DFT results

When strontium thioaluminate (SrAl2S4) [No. 97] (at the lattice parameters of BaAl2S4) is calculated with hybrid DFT (HSE06), the lowest optical phonon at the zone centre (negative if imaginary) is 43.47 cm⁻¹.
We ran DFT (r2SCAN) on Ti2BP [No. 194] and found that its phonon-limited resistivity at 300 K is 17.4 μΩ cm.
We ran DFT (PBEsol) on half-Heusler magnesium silver antimonide and found that its density of states within about 0.4 eV of the Fermi level is 0.161 states/eV per atom, its shear modulus (Hill average) is 19.59 GPa, its Young's modulus (Hill average) is 53.57 GPa, its elastic constant C11 is 79.33 GPa, its elastic constant C12 is 61.41 GPa and its elastic constant C44 is 32.82 GPa. In experiments on MgAgSb (I-4c2), the Young's modulus is 55 GPa (polycrystal, nanostructure, indentation).
When ScInN2 [P3m1] (-3% uniaxial strain along [1-100]) is calculated with r²SCANh, the calculated smallest direct gap is 2.307 eV.
We ran DFT (LDA) on SnSi5 [No. 156] and found that its elastic constant C44 is 49.05 GPa, its Poisson's ratio (Hill average) is 0.239, its Vickers hardness (empirical estimate) is 7.932 GPa, its longitudinal speed of sound in a polycrystal is 6.786 km/s, its transverse speed of sound in a polycrystal is 3.972 km/s and its elastic Debye temperature is 471.3 K.
We ran DFT (PBEsol) on Ca3Nb2O8 [No. 12] and found that its volume is 14.8 Å³/atom.
When TiNbRu3Ga [Amm2] (+3% uniaxial strain along [001]) is calculated with DFT (r2SCAN), the calculated band gap is 0.00 eV.
When high-pressure clinoenstatite (MgSiO3) [C2/c] (-0.75% biaxial strain in the (001) plane) is calculated with PET-OMat-S (machine-learned potential), the lowest optical phonon at the zone centre (negative if imaginary) is 151.6 cm⁻¹.
When Mo4Al3 [No. 191] (at the lattice parameters of Nb4Al3) is calculated with DFT (PBEsol) (remark: doubtful: the average over energy may be far from the value at the Fermi level itself, and can even change the other way), the density of states within about 0.2 eV of the Fermi level is 0.711 states/eV per atom.
When TiRuCN [Pmm2] is calculated with hybrid DFT (HSE06), the calculated band gap is 0.00 eV.
We ran DFT (PBEsol) on Sr4Sb2O [No. 107] (+2.4% (001) biaxial strain) and found that its lowest optical phonon at the zone centre (negative if imaginary) is 46.18 cm⁻¹.
When Sr2AuCu [No. 225] is calculated with SCAN, the volume is 26.6 Å³/atom.
We ran WC on Li2AlF5 [P4/mmm] and found that its calculated smallest direct gap is 6.011 eV.
When Y2VSbO8 [I-4m2] is calculated with PET-OMAD-S (machine-learned potential), the bulk modulus is 130 GPa.
We ran r²SCAN+SOC on Sc2Bi3Sb3S12 [No. 146] (remark: doubtful: it includes the strain energy of another functional's geometry) and found that its energy of formation is -0.74 eV/atom.
When Sc3GaInN5 [No. 44] is calculated with vdW-DF3-opt2, the volume is 11.3 Å³/atom.
When NaSc2BiO6 [No. 146] is calculated with optPBE-vdW, the elastic constant C33 is 173.1 GPa, the elastic constant C44 is 53.38 GPa, the Poisson's ratio (Hill average) is 0.292, the longitudinal speed of sound in a polycrystal is 5.985 km/s, the transverse speed of sound in a polycrystal is 3.241 km/s and the elastic Debye temperature is 455.7 K.
When K2BaMo2O8 [R-3m] (+2% uniaxial strain along [1-100]) is calculated with r²SCAN+D3(BJ)-ATM, the mean electronic relative permittivity is 2.924 and the long-wavelength refractive index (mean over directions) is 1.710.
We ran hybrid DFT (HSE06) on HgZn3S2Se2 [No. 38] and found that its calculated band gap is 1.58 eV.
We ran hybrid DFT (HSE06) on YCoAl2 [No. 63] (uniaxial strain ∥ [100]: +1%) and found that its volume is 17.5 Å³/atom.
When Ti3W5 [No. 229] is calculated with EAM (force field), the volume is 16.4 Å³/atom.
We ran DFT (LDA) on LiBa2AgBi2 [No. 187] and found that its energy of formation is -0.79 eV/atom.
When HfAg2 [No. 129] is calculated with DFT (LDA), the shear modulus (Hill average) is 44.41 GPa, the Young's modulus (Hill average) is 120.8 GPa, the elastic constant C11 is 189.7 GPa, the elastic constant C12 is 105.6 GPa, the elastic constant C13 is 137.1 GPa and the elastic constant C33 is 159.1 GPa.
When BaSrHgSb2 [Cmc21] is calculated with DFT (r2SCAN), the energy of formation is -1.02 eV/atom.
When Hg3Be3Se4Te2 [No. 156] is calculated with DFT (PBEsol), the lowest optical phonon at the zone centre (negative if imaginary) is 18.74 cm⁻¹.
We ran DSH on InAlN2 [No. 166] (+1.2% (0001) biaxial strain) and found that its calculated smallest direct gap is 3.348 eV. In experiments on Al0.5In0.5N (alloy, wurtzite, P63mc), the optical gap is 2.56 eV (film, sputtered on sapphire, degenerate n-type 10^20-10^21 cm-3, Burstein-Moss shifted).
We ran TM on In2B3N5 [No. 119] and found that its calculated band gap is 0.52 eV.
We ran r²SCAN+SOC on MgAu3 [No. 139] and found that its density of states within about 0.2 eV of the Fermi level is 0.293 states/eV per atom and its mean Fermi velocity is 11.30 10⁵ m/s.
We ran r²SCAN+rVV10 on NbTiSi [No. 189] and found that its energy of formation is -0.74 eV/atom.
When Ag2Na3H5 [C2/m] (on the lattice of K2Na3H5) is calculated with DFT (r2SCAN) (remark: without LO-TO splitting), the top optical phonon is 1274 cm-1.
When Mg3CdTe4 [No. 215] is calculated with hybrid DFT (HSE06), the calculated band gap is 2.69 eV. Experiment gives Mg3CdTe4 (alloy, F-43m) a band gap of 2.8 eV (film).
When Ta4GaAlC2 [P-6m2] is calculated with hybrid DFT (HSE06), the calculated band gap is 0.00 eV.